When thortveitite-type Sc2Si2O7 (biaxially strained by +1.5% in the (100) plane) is calculated with GGA-PBEsol (remark: without LO-TO splitting), the highest Γ-point phonon frequency is 1125 1/cm.
When Mg2ZrO4 (Imma) is calculated with GGA-PBEsol (remark: without LO-TO splitting), the highest Γ-point phonon frequency is 659 1/cm.
We ran PET-OMat-S (machine-learned potential) on V3PtB4 (Pmmm) (remark: without LO-TO splitting) and found that its highest Γ-point phonon frequency is 875 1/cm.
When NaLiSrSiO4 (I-4) (biaxially strained by -3% in the (001) plane) is calculated with r²SCAN (remark: without LO-TO splitting), the highest Γ-point phonon frequency is 895 1/cm.
When rock-salt InN (biaxially strained by -2.4% in the (110) plane) is calculated with GFN1-xTB (tight binding) (remark: without LO-TO splitting), the highest Γ-point phonon frequency is 307 1/cm. In the lab, InN (F-43m) shows a highest zone-centre phonon of 457 cm⁻¹ (film, Raman scattering).
When Rb2PdSSe (Imm2) is calculated with GGA-PBEsol (remark: without LO-TO splitting), the highest Γ-point phonon frequency is 311 1/cm.
We ran GGA-PBEsol on Mo2BSi (P63/mmc) (remark: without LO-TO splitting) and found that its highest Γ-point phonon frequency is 631 1/cm.
We ran MACE-MPA-0 (machine-learned potential) on B19 MoIr (biaxially strained by -1% in the (001) plane) (remark: without LO-TO splitting) and found that its highest Γ-point phonon frequency is 207 1/cm.
When V2Mo (P-3m1) is calculated with PET-MAD-S 1.6 (machine-learned potential) (remark: without LO-TO splitting), the highest Γ-point phonon frequency is 234 1/cm.
We ran r²SCAN on HfTiMnCo (P4mm) (remark: without LO-TO splitting) and found that its highest Γ-point phonon frequency is 319 1/cm.
When Hf2PdN (P63/mmc) is calculated with GGA-PBEsol (remark: without LO-TO splitting), the highest Γ-point phonon frequency is 523 1/cm.
When AgSn (P21/m) is calculated with r²SCAN (remark: without LO-TO splitting), the highest Γ-point phonon frequency is 141 1/cm.